Formula; Space group; Case; Theory; Remark; Result; measured
Ga2AlBAs4; Cm; neutral As vacancy (site 4 of 4), 48-atom cell; r²SCAN; -; "calculated largest gap near E_F 0.217 eV; calculated energy gap between occupied and unoccupied states 0.000 eV"; -
Si2S3Se; Cm; -; r2SCAN+D4; -; ε(0) 5; -
TiZn3; P63/mmc; (0001) surface, 4.3 Å film; vdW-DF-C09; -; density of electronic states g(E) within roughly 0.2 eV on either side of the Fermi level 0.848 states/eV per atom; -
tetragonal Sn5Ge11; P-4m2; neutral V_Sn (site 3 of 3), periodic cell with 32 atoms; SCAN+rVV10; -; calculated energy gap between occupied and unoccupied states 0.000 eV; -
orthorhombic In4GaTe4Se; Imm2; (100) face, 6.4-Å-thick slab; GGA-PBEsol; -; "nearest-neighbor distance averaged over all atoms 2.881 Å; film thickness (nucleus to nucleus) 4.395 Å; smallest interatomic separation 2.513 Å"; -
monoclinic YPd8Ga4; C2/m; -; LDA; -; density of electronic states g(E) within roughly 0.4 eV on either side of the Fermi level 0.416 states/eV per atom; -
tetragonal Sc3In2Al; P4/mmm; Cd_In, substituted fraction x = 1/8; GGA-PBEsol; -; substitutional energy 0.3 eV; -
monoclinic BaAs3; P21/c; -; HSE06; doubtful: it includes the strain energy of another functional's geometry; ΔH_f -0.7 eV atom⁻¹; -
tetragonal Pd2ZnIn2; P4/mbm; (100) face, 10.3-Å-thick slab; HSE06; -; density of electronic states g(E) within roughly 0.2 eV on either side of the Fermi level 0.358 states/eV per atom; -
tetragonal Mg2Rh5GaB2; P4/mbm; C_B, substituted fraction x = 1/8; HSE06; -; density of electronic states g(E) within roughly 0.4 eV on either side of the Fermi level 0.198 states/eV per atom; -
MAX-phase Nb2GaC; -; Mo_Nb, substituted fraction x = 1/16; BEEF-vdW; -; density of electronic states g(E) within roughly 0.4 eV on either side of the Fermi level 0.421 states/eV per atom; -
tetragonal MnCo2Al3; P4/mmm; (110) face, 6.0-Å-thick slab; GGA-PBEsol; -; "nearest-neighbor distance averaged over all atoms 2.414 Å; film thickness (nucleus to nucleus) 4.224 Å; smallest interatomic separation 2.347 Å"; -
trigonal HfTi4Te10; P-3m1; neutral Ti_Te (site 4 of 5), periodic cell with 45 atoms; HSE06+D3(BJ); -; density of electronic states g(E) within roughly 0.4 eV on either side of the Fermi level 0.436 states/eV per atom; -
monoclinic MgCu2SiSSe3; Cm; (010) face, 4.0-Å-thick slab; HSE06; -; VBM depth below vacuum 6.2 eV; -
SnGe11; C222; neutral Sn-on-Ge antisite (site 5 of 5), 24-atom cell, Sn-rich; LDA; doubtful: it includes the strain energy of another functional's geometry; ΔE_f 0.1 eV; -
monoclinic Ta2WV3C6; C2/m; -; HSE06; -; density of electronic states g(E) within roughly 0.4 eV on either side of the Fermi level 0.356 states/eV per atom; -
trigonal La3Ga5SnO14; P321; Al_Ga (site 2 of 2), substituted fraction x = 1/10; r²SCAN; -; "a-axis lattice constant 8.271 Å; cell parameter along the c axis 5.154 Å; average distance from the impurity site to the 4 nearest atoms 1.782 Å; change in average atomic volume -0.507 %"; -
tetragonal Al5NP4; I-4; neutral V_Al (next to 1 N), periodic cell with 30 atoms; rMS-RPBEl; -; "total spin moment per cell 0.998 μ_B; largest atomic spin magnetic moment 0.221 μ_B"; -
TaAs2; -; (101) film, about 10 Å thick; HSE06; -; density of electronic states g(E) within roughly 0.2 eV on either side of the Fermi level 0.334 states/eV per atom; -
monoclinic Nb2Pt2S6TeSe; Cm; -; LDA; doubtful: it includes the strain energy of another functional's geometry; ΔH_f -0.7 eV atom⁻¹; -
monoclinic Cu2HgSiS2Se2; C2; neutral Si_Cu, relative to the pure elements, supercell of 32 atoms; LAK; doubtful: it includes the strain energy of another functional's geometry; ΔE_f 3.5 eV; -
trigonal Hf3Ti2W3C4; P3m1; neutral V_W (site 3 of 3), relative to the pure elements, supercell of 48 atoms; PET-OMat-S (machine-learned potential); -; ΔE_f 2.4 eV; -
orthorhombic TaNb5W4Mo4; Amm2; -; GGA-PBEsol; -; cell volume per atom 16 Å3/atom; -
rhombohedral La2PtAl3; R-3m; Zn_Al, substituted fraction x = 1/12; r²SCAN; -; substitutional energy 0.4 eV; -
Rh2AgSn4; R-3m; Pt substituting for Rh, 1 in 8; r²SCAN; -; "a-axis lattice constant 4.294 Å; cell parameter along the c axis 28.04 Å; average distance from the impurity site to the 8 nearest atoms 2.762 Å; change in average atomic volume 0.592 %"; -
Nb3Au; P4/mmm; -; r²SCAN; -; "a-axis lattice constant 3.382 Å; cell parameter along the c axis 6.231 Å"; -
tetragonal LaNbO4; -; (101) face, 14.6-Å-thick slab; r2SCAN+rVV10+SOC; -; calculated bandgap energy 4.7 eV; LaNbO4 (C2/c): optical gap 4.35 eV (from a fit that allows for excitons, at an unstated temperature, by diffuse reflectance, on a powder)
trigonal Cd8SSe7; P3m1; -; r²SCAN; -; "a-axis lattice constant 4.317 Å; cell parameter along the c axis 28.16 Å"; -
Au14ZnIn; P4/mmm; Ag substituting for Au (site 2 of 5), 1 in 28; OFR2; -; density of electronic states g(E) within roughly 0.4 eV on either side of the Fermi level 0.320 states/eV per atom; -
cristobalite-type GeO2; P41212; Ga_Ge, substituted fraction x = 1/8; r2SCAN+rVV10; -; "total spin moment per cell 1 μ_B; largest atomic spin magnetic moment 0.186 μ_B"; -
trigonal Ba3Fe2InO9; P-3m1; neutral V_Ba (site 1 of 2), periodic cell with 30 atoms; HSE06; -; "total spin moment per cell 16.62 μ_B; largest atomic spin magnetic moment 3.428 μ_B"; -
tetragonal Fe3ZnAl4; P4/mmm; neutral Zn_Fe (site 2 of 3), periodic cell with 32 atoms; BEEF-vdW; -; "density of electronic states g(E) within roughly 0.4 eV on either side of the Fermi level 0.664 states/eV per atom; DOS spin polarization near E_F -6.92 %; total spin moment per cell 4.593 μ_B; largest atomic spin magnetic moment 1.770 μ_B"; -